Simulation summary

With mBEEF, we obtain for Pt2Eu (space group Fd-3m) a net moment of 2.36 μB/atom. Measurements on it find a net moment of 2.33 μB/atom (by magnetisation measurements, on a single crystal).
Calculations on AlCsCl4 (space group Pnma) with HSE06 yield a lattice constant a of 11.90 Å, a lattice constant b of 7.258 Å and a lattice constant c of 9.633 Å. In experiments on it, a = 11.641, b = 7.116, c = 9.373 Å (diffraction, on the paper's own axes).
Calculations on a Hf substitutional on Sc (6-fold site) in Sc8C3NS3 (space group R-3m) (1 in 16) with r²SCAN+SOC yield a density of states within about 0.4 eV of the Fermi level of 0.314 states/eV per atom.
With PBEsol, we obtain for Mo6Ta2Ti (space group P-31m) a density of states within about 0.2 eV of the Fermi level of 0.701 states/eV per atom, a shear modulus (Hill average) of 94.45 GPa, a Young's modulus (Hill average) of 250.9 GPa, an elastic constant C11 of 369.8 GPa, an elastic constant C12 of 167.3 GPa and an elastic constant C13 of 198.9 GPa.
With r2SCAN, we obtain for PtFe3 (space group I4/mmm) a volume of 13.1 Å³/atom. In experiments on PtFe3 (Pm-3m), the volume is 12.97 Å³/atom (diffraction).
Calculations on the (10-10) PdPt2La3Mg3 surface (space group P-62m) (6.6 Å film) with r²SCAN+SOC yield a density of states within about 0.2 eV of the Fermi level of 0.721 states/eV per atom.
With rMS-RPBEl, we obtain for the (11-20) surface of YNiCuZn (space group R3m) (4.1 Å film) (remark: doubtful: it includes the strain energy of another functional's geometry) a surface energy of 1.32 J/m2.
Calculations on a (100) film of Ca2Cu2Ga (about 8 Å thick, with Cd for the outermost Ca) with HISS yield a work function of 4.42 eV.